DFT results

Within PBE, cubic rubidium nickel fluoride Rb<sub>2</sub>NiF<sub>6</sub> (Fm-3m, No. 225) is found to have a calculated E<sub>g</sub> of 1.80 eV.

hexagonal Sc<sub>3</sub>SbI<sub>6</sub> (P-6, No. 174) was studied in rev-vdW-DF2, where its calculated E<sub>g</sub> equals 0.44 eV.

NaIO3 (R3c) was studied in HSE06, where its calculated E<sub>g</sub> equals 3.83 eV.

Within HSE06, orthorhombic copper bromide CuBr (Cmcm, No. 63) is found to have a calculated E<sub>g</sub> of 1.82 eV. Experimentally, CuBr (cubic (Td), F-43m) has a band gap of 3.08 eV (single crystal, direct).

Bi2Se2ICl (P21/m) was studied in r2SCAN+D3, where its calculated E<sub>g</sub> equals 1.59 eV.

tetragonal CdLaSbO (P4/nmm, No. 129) was studied in r2SCAN, where its calculated E<sub>g</sub> equals 1.08 eV.

rhombohedral potassium magnesium bismuth phosphide KMg<sub>4</sub>BiP<sub>2</sub> (R-3m, No. 166) was studied in HSE06, where its calculated E<sub>g</sub> equals 1.65 eV.

Within evGW0, tetragonal cesium palladium hydride Cs<sub>2</sub>PdH<sub>2</sub> (I4/mmm, No. 139) is found to have a calculated E<sub>g</sub> of 2.63 eV.

Within HSEsol, cubic Li<sub>3</sub>PSe<sub>4</sub> (I-43m, No. 217) is found to have a calculated E<sub>g</sub> of 1.54 eV.

Yb2AlTaO6 (Fm-3m) was studied in r2SCAN, where its calculated E<sub>g</sub> equals 0.50 eV.

rhombohedral Li<sub>5</sub>BC<sub>2</sub> (R-3m, No. 166) was studied in r2SCAN, where its calculated E<sub>g</sub> equals 1.32 eV.

Within GW (G0W0 from r2SCAN), tetragonal rubidium silver gold bromide Rb<sub>2</sub>AgAuBr<sub>6</sub> (I4/mmm, No. 139) (start: r²SCAN) is found to have a calculated E<sub>g</sub> of 0.56 eV.

monoclinic K<sub>2</sub>CS<sub>3</sub> (C2/m, No. 12) was studied in HSE06, where its calculated E<sub>g</sub> equals 2.35 eV.

cubic La<sub>4</sub>Ni<sub>3</sub> intermetallic (I-43d, No. 220) was studied in PBEsol, where its calculated E<sub>g</sub> equals 0.00 eV.

Within HSEsol, AgScTe2 (R-3m) is found to have a calculated E<sub>g</sub> of 0.94 eV.

Within HSE06, RbAgCrO4 (P31c) is found to have a calculated E<sub>g</sub> of 3.57 eV.

Within HSEsol, hexagonal sodium niobium selenide NaNbSe<sub>2</sub> (P6<sub>3</sub>/mmc, No. 194) is found to have a calculated E<sub>g</sub> of 0.95 eV.

monoclinic MoNbLaKO<sub>6</sub> (C2/c, No. 15) was studied in r2SCAN, where its calculated E<sub>g</sub> equals 0.81 eV.

Within HSE06, orthorhombic Te<sub>2</sub>SO<sub>7</sub> (Pmn2<sub>1</sub>, No. 31) is found to have a calculated E<sub>g</sub> of 4.61 eV.

Within HSE06, Mg2GeO4 (Fd-3m) is found to have a calculated E<sub>g</sub> of 5.28 eV. When Mg2GeO4 (spinel, Fd-3m) is measured, the optical gap is 5.1 eV (film, spectroscopic ellipsometry).

Within r2SCAN+rVV10, monoclinic SnK<sub>2</sub>Br<sub>6</sub> is found to have a calculated E<sub>g</sub> of 1.89 eV.

trigonal LaGa<sub>2</sub>B<sub>3</sub>O<sub>9</sub> (P321, No. 150) was studied in HSE06, where its calculated E<sub>g</sub> equals 6.24 eV.

Within r2SCAN, BaFeF4 (Cmc21) is found to have a calculated E<sub>g</sub> of 1.40 eV.

Tl3BiTe3 (R3c) was studied in r2SCAN+rVV10, where its calculated E<sub>g</sub> equals 0.87 eV.

Within HSE06, CsMgVO4 (F-43m) is found to have a calculated E<sub>g</sub> of 5.39 eV.

Within HSE06, hexagonal cesium mercury phosphide CsHgP (P6<sub>3</sub>/mmc, No. 194) is found to have a calculated E<sub>g</sub> of 0.00 eV.

cubic lithium copper antimonide Li<sub>2</sub>CuSb (F-43m, No. 216) was studied in HSEsol, where its calculated E<sub>g</sub> equals 0.95 eV.

monoclinic Ta<sub>3</sub>As<sub>2</sub>O<sub>10</sub>F (C2, No. 5) was studied in HSE06, where its calculated E<sub>g</sub> equals 4.39 eV.

Within HSE06, wurtzite ZnSe (P63mc) is found to have a calculated E<sub>g</sub> of 2.46 eV. As measured, ZnSe (P63mc) has a band gap of 2.8 eV (wurtzite, 300 K, direct).

Rb2PbThF8 (Pm) was studied in an optimally tuned hybrid with spin-orbit coupling, where its calculated E<sub>g</sub> equals 8.19 eV.

Within HSE06, CuTeSeCl (P21/c) is found to have a calculated E<sub>g</sub> of 1.08 eV.

half-Heusler SnIrTa (start: r²SCAN) was studied in GW (G0W0 from r2SCAN), where its calculated E<sub>g</sub> equals 1.35 eV. Experimentally, SnIrTa (F-43m) has an optical gap of 2.4 eV (diffuse reflectance).